Simulation summary

We ran optB88-vdW on SrCaV2O7 [C2] and found that its calculated E_g^dir is 3.563 eV.

When monoclinic SnPtSSe3 [Pm] is calculated with DFT (LDA) (remark: doubtful: it includes the strain energy of another functional's geometry), the formation energy is -0.41 eV per atom.

We ran MACE-MPA-0 (machine-learned potential) on hexagonal Nb2Fe3Co [P63/mmc] and found that its shear modulus (VRH average) is 49.07 GPa, its VRH Young's modulus is 134.1 GPa, its elastic stiffness constant C11 is 243.4 GPa, its elastic stiffness constant C12 is 125.9 GPa, its elastic stiffness constant C13 is 124.2 GPa and its elastic stiffness constant C33 is 267.8 GPa.

When MoSe2 [P-6m2] (at 2 GPa) is calculated with r2SCAN+D3(BJ), the directionally averaged hole effective mass (harmonic mean) is 0.927 m0. In experiments on MoSe2 (P63/mmc), the hole mass is 0.6 m_e (monolayer, 80 K, micro-ARPES).

We ran DFT (r2SCAN) on tetragonal CrSn2O6 [P42/mnm] (-0.8% [110] uniaxial strain) and found that its onset energy of strong light absorption (abs. coeff. 10/μm) is 1.523 eV, its reflectance (589 nm) is 13.34 %, its real refractive index (589 nm) is 1.996, its extinction coefficient k at 589 nm is 0.487, its real refractive index (193 nm) is 1.966 and its extinction coefficient k at 193 nm is 1.140.

We ran hybrid DFT (HSE06) on AuCu2Ag [P4/mmm] (remark: without LO-TO splitting) and found that its ω_max(Γ) is 191 1/cm.

We ran DFT (LDA) on PuS [P63/mmc] (started as NiAs type) (remark: doubtful: it includes the strain energy of another functional's geometry) and found that its relative energy vs. the Pm-3m polymorph is -61.71 meV atom⁻¹.

We ran RPA@r2SCAN on HfV2C2 [C2] and found that its relative energy E_rel (reference: Immm ordering) is 126.1 meV atom⁻¹.